Na2TaNbO6 (space group Fm-3m) (+2% uniaxial strain along [110], other dimensions held) was studied in r²SCAN, where its average nearest-neighbor distance equals 2.145 angstrom, its d_min(Nb–first shell) equals 1.972 angstrom and its distance from Nb to its farthest first-shell neighbor equals 1.994 angstrom.
BaSrTi2O6 (space group Amm2) (+2.4% shear strain between [010] and [001]) was studied in GGA-PBE, where its average nearest-neighbor distance equals 2.060 angstrom, its d_min(Sr–first shell) equals 2.664 angstrom and its distance from Sr to its farthest first-shell neighbor equals 3.065 angstrom.
A 2D slab of HfWS2Se2 was studied in GGA-PBEsol, where its average nearest-neighbor distance equals 2.478 angstrom, its thickness d from the bottommost to the topmost atom equals 3.306 angstrom, its unit-cell edge length a equals 3.344 angstrom, its cell parameter along the b axis equals 5.901 angstrom and its average Hf-site bond length (6 nearest neighbors) equals 2.580 angstrom.
Ir2PdNiSi4 (space group Pm, no. 6) (+1.5% shear strain between [100] and [010]) was studied in GGA-PBE, where its average nearest-neighbor distance equals 2.389 angstrom, its d_min(Si–first shell) equals 2.363 angstrom and its distance from Si to its farthest first-shell neighbor equals 2.856 angstrom.
Cd5Se2Te3 (space group R3m) (+2.25% shear strain between [1-100] and [11-20]) was studied in GGA-PBE, where its average nearest-neighbor distance equals 2.753 angstrom, its d_min(Se–first shell) equals 2.684 angstrom and its distance from Se to its farthest first-shell neighbor equals 2.761 angstrom.
AlInO3 (space group R3c, no. 161) (on the lattice of ScInO3) was studied in GGA-PBEsol, where its average nearest-neighbor distance equals 1.992 angstrom and its average Al-site bond length (6 nearest neighbors) equals 2.089 angstrom.
Within r²SCAN, Li3Ga2 (space group R-3m, no. 166) (remark: doubtful) is found to have an average nearest-neighbor distance of 2.640 angstrom, a unit-cell edge length a of 4.312 angstrom and an average Ga-site bond length (14 nearest neighbors) of 2.848 angstrom. As measured, it has a = 4.367, c = 13.896 Å (diffraction).
Ga2AlN3 (space group P3m1, no. 156) (-3% uniaxial strain along [11-20], other dimensions held) was studied in GGA-PBEsol, where its average nearest-neighbor distance equals 1.901 angstrom, its d_min(Al–first shell) equals 1.884 angstrom and its distance from Al to its farthest first-shell neighbor equals 1.899 angstrom.
Al3B5C (space group Amm2, no. 38) (+3% biaxial strain in the (001) plane, other dimensions held) was studied in GGA-PBE, where its average nearest-neighbor distance equals 1.941 angstrom, its d_min(Al–first shell) equals 2.367 angstrom and its distance from Al to its farthest first-shell neighbor equals 2.541 angstrom.
Within PBE+D3(BJ), CdNSe3 (space group C2/m, no. 12) (on the lattice of ZnNSe3) is found to have an average nearest-neighbor distance of 2.047 angstrom and an average Cd-site bond length (6 nearest neighbors) of 2.758 angstrom.
Within r²SCAN, BaPdS2 (space group Imma) (on the lattice of PbPdS2) is found to have an average nearest-neighbor distance of 2.511 angstrom and an average Ba-site bond length (4 nearest neighbors) of 3.021 angstrom.
BeZnSnGeP4 (space group I-4) (+1.5% shear strain between [001] and [110]) was studied in GGA-PBEsol, where its average nearest-neighbor distance equals 2.249 angstrom, its d_min(Be–first shell) equals 2.155 angstrom and its distance from Be to its farthest first-shell neighbor equals 2.174 angstrom.